K3PtHS2O6Cl2 (Cmc21): calculated and measured properties

Volume. Calculations give 18.45 Å³/atom with r2SCAN. Experiment gives 18.66 Å³/atom (diffraction).